DFT results

According to DFT (PBEsol), Ti2CuAl (space group P4/mmm) (+1.8% shear strain between [001] and [110]) has a computed bandgap energy of 0.00 eV.
At the DFT (PBEsol) level, Cd2Cu3Co3N2 (space group P-4m2) (+0.8% equibiaxial strain in (001)) shows a computed bandgap energy of 0.00 eV.
At the PW91 level, PbSnBa2O6 (space group Fm-3m) shows a computed bandgap energy of 0.00 eV.
At the HSE06@PBE level, ZnSiO3 (space group Ibam) (+1.5% equibiaxial strain in (001)) shows a computed bandgap energy of 5.37 eV.
According to HSE06@PBE, HfAl2PbO6 (space group R32) (using the BaAl2HfO6 cell parameters) has a computed bandgap energy of 3.76 eV.
Measurements on SiC (β (cubic, diamond-type), F-43m) at ambient pressure find a band gap of 2.2 eV. According to GW (G0W0 from PBEsol), β-SiC (P = 2 GPa) has a computed bandgap energy of 2.23 eV.
As measured, Mo0.5W0.5Se2 (monolayer, P63/mmc) has an optical gap of 1.57 eV (monolayer, 300 K, photoluminescence). According to GW (G0W0 from PBE), WMoSe4 (space group P-6m2) (remark: doubtful) has a computed bandgap energy of 1.23 eV.
At the DFT-LDA level, CaSn2CdO4 (space group Pm) (at 3 GPa) shows a computed bandgap energy of 0.67 eV.
According to HSE06@PBE, AlIn3O6 (space group R3) has a computed bandgap energy of 3.31 eV.
At the DFT (PBE) level, Ti3Ca2BaO9 (space group Cmmm) (using the BaSr2Ti3O9 cell parameters) shows a computed bandgap energy of 1.83 eV.
According to revTPSS, AgMo (space group Cmmm) (ε = +3% along [100], all other strain components zero) has a computed bandgap energy of 0.00 eV.
According to mBJ, TaGaCaSrO6 (space group I-4) (+1.2% equibiaxial strain in (001)) has a computed bandgap energy of 5.41 eV.